Computed values

C12H16CdN2O8 (C2/m), at 3 GPa by rVV10 → hole eff. mass (directional harmonic avg.) 2.779 m₀
Mg9Te2SeC9 (P-62m) by HSE → computed lowest direct bandgap 0.631 eV
Fe3CoPt2Ni2 (Pmmm, orthorhombic), uniaxial strain ∥ [100]: +1.5% by EAM (force field) → mean atomic volume 11.7 Å³ per atom
gallium trichloride (P-1, triclinic), under 2 GPa by rev-vdW-DF2 → mean atomic volume 23.5 Å³ per atom [lab value: GaCl3 (C2/m) at ambient pressure: volume 29.31 Å³/atom (diffraction)]
Al2SbBi (P-4m2, tetragonal) by PET-OMAD-S (machine-learned potential) → elastic stiffness constant C44 33.45 GPa, Poisson's ratio (Hill) 0.263, longitudinal acoustic velocity (polycrystalline average) 3.960 km s⁻¹, polycrystalline transverse sound velocity 2.244 km s⁻¹, Debye temperature ΘD from the average sound velocity 237.8 K
Nb2Re2S5Te3 (P3m1, trigonal) by r2SCAN+D3(BJ) → mean atomic volume 20.7 Å³ per atom
molybdenum hexafluoride (Im-3m, cubic), under 6 GPa by GW (G0W0@PBE) → computed bandgap 8.07 eV
NaHg2GaS4 (I-42m, tetragonal) by r²SCAN → CBM effective mass 0.15 m₀
SiTe2 (P21/c) by MACE-MPA-0 (machine-learned potential) (remark: doubtful: it includes the strain energy of another functional's geometry) → formation energy per atom -0.06 eV atom⁻¹
Mn4Be3S6Se (R3m, rhombohedral) by PET-OMat-S (machine-learned potential) → mean atomic volume 19.1 Å³ per atom
CoCuAg (I4mm, tetragonal), under 8 GPa by r²SCAN → magnetic moment 0.60 μB/atom
Ag8Sn (I4/mmm) by GGA-PBEsol (remark: doubtful) → density of electronic states g(E) within roughly 0.2 eV on either side of the Fermi level 0.233 states/eV per atom
Si7C5Ge2 (R3m), at 2 GPa by HSE → computed bandgap 0.00 eV
Nb2MoIr (Fm-3m) by SOGGA11 → elastic stiffness constant C44 73.93 GPa, Poisson's ratio (Hill) 0.346, longitudinal acoustic velocity (polycrystalline average) 5.266 km s⁻¹, polycrystalline transverse sound velocity 2.558 km s⁻¹, Debye temperature ΘD from the average sound velocity 337.9 K
ScAgHfS4 (Imma, orthorhombic) by r²SCAN → density 4.995 g/cm3, average nearest-neighbor distance ⟨dNN⟩ 2.515 angstrom, unit cell dimension a 7.517 angstrom, length of lattice vector b 7.589 angstrom, c-axis lattice parameter 10.71 angstrom, avg. NN distance at the S site (4 neighbors) 2.553 angstrom
LiVTe2 (P63/mmc, hexagonal) by MN12-SX (remark: doubtful: the gap is so narrow that the bands may be crossed or inverted) → computed bandgap 0.12 eV